Simulation summary

We ran MACE-MPA-0 (machine-learned potential) on Cu3 O2 Se1 (P-6m2, No. 187) and found that its atomic volume is 13.7 A^3/atom.

When Li2NbBiO6 (R-3) (+2.4% biaxial strain in the (0001) plane) is calculated with DFT-PBEsol, the atomic volume is 11.5 A^3/atom.

When fluorite-type PtGa2 is calculated with DFT-PBEsol, the atomic volume is 17.4 A^3/atom. Experimentally, it has a volume of 17.21 Å³/atom (diffraction).

When Cu3PdN (Pm-3m) (+3% biaxial strain in the (110) plane) is calculated with WC, the atomic volume is 11.6 A^3/atom.